Simulation summary

crystal & symmetry & system & measured & method & remark & result \\
\hline
monoclinic Al$_{2}$CoSi$_{2}$ & No. 12 & - & - & r2SCAN+rVV10 & doubtful: it includes the strain energy of another functional's geometry & formation energy from the elements -0.23 eV/atom \\
cubic GaNiPtRh & No. 216 & - & - & r2SCAN & without LO-TO splitting & highest phonon wavenumber at q = 0 (without LO–TO splitting) 223 cm^-1 \\
alpha′-gallium(III) sulfide & No. 9 & +2.4% biaxial strain in the (001) plane & Ga2S3 (Cc): a = 11.121, b = 6.409, c = 7.012 Å (powder, synchrotron X-ray diffraction, on the paper's own axes); unstrained Ga2S3 (Cc): density 3.75 g/cm³ & HSE06 & - & unit-cell parameter a 11.55 Å; unit cell dimension b 6.624 Å; unit cell dimension c 7.066 Å; mass per unit volume 3.402 g/cc; average nearest-neighbor distance ⟨d$_{NN}$⟩ 2.251 Å; minimum first-shell coordination distance d$_{min}$ of Ga 2.208 Å \\
orthorhombic CrSe (chromium(II) selenide) & No. 63 & - & - & LDA & - & magnetic moment per atom 1.93 μ_B/atom \\
tetragonal CrV$_{8}$ & No. 139 & - & - & HSE06 & - & theoretical bandgap energy 0.00 eV \\
pentaerythritol (C$_{5}$H$_{12}$O$_{4}$) & - & at 2 GPa & - & MS-B86bl & - & conduction-band effective mass 0.80 m0 \\
monoclinic Ga$_{2}$AlTi$_{6}$N$_{3}$ & No. 12 & - & - & r2SCAN+SOC & - & electronic density of states near the Fermi level (within about 0.4 eV) 0.439 states/eV per atom \\
orthorhombic SnIn$_{2}$Se & No. 31 & - & - & AM05 & - & theoretical bandgap energy 0.00 eV \\